{"formula": "KSr3GeSe3", "sg": "No. 111", "case": "no spin", "xc": "DFT-r2SCAN", "density [g/cm³]": 4.02, "cohesive energy [eV/atom]": 3.99}
{"formula": "LiAgScInO4", "sg": "No. 11", "xc": "DFT-r2SCAN", "volume [Å³/atom]": 12.4}
{"formula": "Rb3BiO", "sg": "No. 8", "case": "(010) face", "xc": "r2SCAN+rVV10", "surface energy [J/m2]": 0.33}
{"formula": "Na3Ba24Ca46P47", "sg": "No. 157", "xc": "DFT-r2SCAN", "density [g/cm³]": 2.98, "energy above competing phases [meV/atom]": 25, "cohesive energy [eV/atom]": 3.87}
{"formula": "Zn2AuAlSe4", "sg": "No. 166", "xc": "DFT-r2SCAN", "formation energy [eV/atom]": -0.71}
{"formula": "Hg4Be3SnTe8", "sg": "No. 81", "xc": "r2SCAN+rVV10", "net magnetic moment [μB/atom]": 0.00}
{"formula": "NaGe3P3", "sg": "No. 62", "xc": "r2SCAN+rVV10", "volume [Å³/atom]": 21.1, "lab value": "NaGe3P3 (Pmc21): volume 22.51 Å³/atom (93 K, diffraction)"}
{"formula": "HfCdB", "sg": "R-3m", "xc": "DFT-r2SCAN", "formation energy [eV/atom]": -0.58}